According to revPBE, YBiIn2O6 (yttrium bismuth indium oxide) (P-3m1, no. 164) has a calculated smallest direct gap of 2.365 eV. According to GW (G₀W₀@PBEsol), rutile GeO2 (P42/mnm) (-1.5% uniaxial strain along [001]) has a calculated smallest direct gap of 3.878 eV. Experiment gives unstrained GeO2 (rutile, P42/mnm) a band gap of 4.68 eV. According to MS2, HfSSe (P3m1) (+2% biaxial strain in the (0001) plane) has a calculated smallest direct gap of 1.685 eV. At the HSE06@PBE level, Si2GeO6 (C222, no. 21) ((100) in-plane biaxial strain of +1.2%) shows a calculated smallest direct gap of 6.269 eV. At the DFT (PBEsol) level, ordered Sn0.5Ge0.5O2 (P321, no. 150) shows a calculated smallest direct gap of 2.269 eV. At the DFT (LDA) level, ilmenite MgSnO3 shows a calculated smallest direct gap of 2.816 eV. According to hybrid DFT (HSE06), Bi2Sb4Te9 (P-3m1, no. 164) ((0001) in-plane biaxial strain of -1.5%) has a calculated smallest direct gap of 0.566 eV. At the HSE06@PBE level, BiAl3O6 (bismuth aluminum oxide) (Pm, no. 6) shows a calculated smallest direct gap of 1.617 eV. According to DFT (r2SCAN), Al5P4Sb (Imm2) (on the lattice of Ga5P4Sb) has a calculated smallest direct gap of 0.862 eV. At the LDA (VWN) level, gamma-GeTe (Pnma) shows a calculated smallest direct gap of 0.448 eV. At the HSE06@PBE level, KI (potassium iodide) (Pm-3m, no. 221) shows a calculated smallest direct gap of 4.751 eV. As measured, KI (rocksalt, Fm-3m) has a band gap of 6.2 eV. According to PBE0+D4, Na2Te (sodium telluride) (P63/mmc, no. 194) (external pressure of 0.5 GPa) has a calculated smallest direct gap of 2.374 eV. According to PBE+D3(BJ), γ-Ge3N4 (Fd-3m, no. 227) has a calculated smallest direct gap of 1.954 eV. According to HSEsol, Ti2GeO6 (C222, no. 21) has a calculated smallest direct gap of 5.411 eV. At the HSEsol level, GeSiN2O (Cm, no. 8) ((100) in-plane biaxial strain of -2.4%) shows a calculated smallest direct gap of 5.091 eV. At the GLLB-SC level, MgZn3S2Se2 (P3m1) (at 8 GPa) shows a calculated smallest direct gap of 3.616 eV.